Computed values

## PtCdSi (F-43m, no. 216)
DFT (r2SCAN) results
V/N: 18.8 Å^3/atom

## GdCoGa5 (P4/mmm)
DFT (r2SCAN) results
V/N: 17.1 Å^3/atom

## Tb2ScNi2 (C2/m, no. 12)
DFT (r2SCAN) results
V/N: 21.1 Å^3/atom

## Pd3Tl (R-3m, no. 166)
DFT (r2SCAN) results
V/N: 16.6 Å^3/atom
experimental value: Pd3Tl (I4/mmm): volume 16.11 Å³/atom (diffraction)

## ordered CoGa0.5Al0.5 (Fm-3m, no. 225)
DFT (r2SCAN) results
V/N: 11.5 Å^3/atom

## TlNi2S2 (I4/mmm, no. 139)
DFT (r2SCAN) results
V/N: 18.3 Å^3/atom
experimental value: volume 18.36 Å³/atom (diffraction)

## Pb3ZnSnGe4O14 (C2, no. 5)
DFT (PBEsol) results
V/N: 14.0 Å^3/atom

## BiBO3 (R-3c, no. 167)
r2SCAN+rVV10 results
V/N: 12.9 Å^3/atom
experimental value: BiBO3 (P21/c): volume 13.07 Å³/atom (diffraction)

## KSn2Cl5 (I4/mcm, no. 140)
r2SCAN+rVV10 results
V/N: 26.9 Å^3/atom

## AcSBr (F-43m, no. 216)
r2SCAN+rVV10 results
V/N: 31.1 Å^3/atom

## BaIrGa (P4/nmm, no. 129)
DFT (r2SCAN) results
V/N: 27.1 Å^3/atom

## Zr2Ga (I4/mcm)
DFT (r2SCAN) results
V/N: 20.3 Å^3/atom
experimental value: volume 20.39 Å³/atom (diffraction)

## ThPb4Bi (Cmcm, no. 63)
r2SCAN+rVV10 results
V/N: 30.8 Å^3/atom

## SrThSb (I4/mmm, no. 139)
r2SCAN+rVV10 results
V/N: 33.4 Å^3/atom

## GdIBrCl (C2/m, no. 12)
r2SCAN+rVV10 results
V/N: 29.7 Å^3/atom

## K2TaF7 (P21/c)
DFT (r2SCAN) results
V/N: 15.6 Å^3/atom
experimental value: volume 15.84 Å³/atom (diffraction)

## BaCu3Zn2 (P6/mmm)
DFT (r2SCAN) results
V/N: 17.8 Å^3/atom

## C14 ZrOs2
DFT (PBE) results
V/N: 16.9 Å^3/atom
experimental value: volume 16.57 Å³/atom (diffraction)

## La4Ir16B16H (P-4, no. 81), NM calculation
DFT (r2SCAN) results
V/N: 12.8 Å^3/atom

## RhIr2Te6 (P-1, no. 2)
DFT (r2SCAN) results
V/N: 25.4 Å^3/atom

## LaMgGa (P-62m, no. 189)
r2SCAN+rVV10 results
V/N: 25.3 Å^3/atom
experimental value: volume 25.56 Å³/atom (diffraction)

## CsPt2 (P6/mmm, no. 191)
DFT (PBEsol) results
V/N: 29.3 Å^3/atom

## BaCaSi (P4/nmm, no. 129)
DFT (PBE) results
V/N: 33.7 Å^3/atom

## Na3H(OH)2 (C2/m)
DFT (r2SCAN) results
V/N: 10.9 Å^3/atom

## Ti2AgN (P63/mmc, no. 194)
DFT (r2SCAN) results
V/N: 13.5 Å^3/atom

## LiBi2Th4Te3 (R-3m, no. 166)
r2SCAN+rVV10 results
V/N: 31.6 Å^3/atom

## WIr2 (Immm)
DFT (r2SCAN) results
V/N: 14.7 Å^3/atom

## PrNiAs2 (P21/m, no. 11)
DFT (PBEsol) results
V/N: 19.2 Å^3/atom

## Pd8P (Cmmm)
DFT (r2SCAN) results
V/N: 14.9 Å^3/atom

## CrTiO5 (P4/n)
r2SCAN+rVV10 results
V/N: 11.9 Å^3/atom

## full-Heusler Ni2TiSn
DFT (r2SCAN) results
V/N: 13.9 Å^3/atom
experimental value: volume 14.11 Å³/atom (diffraction)

## Be(OH)2 (P-4m2, no. 115)
r2SCAN+rVV10 results
V/N: 6.6 Å^3/atom
experimental value: Be(OH)2 (P212121): volume 7.36 Å³/atom (5 K, diffraction)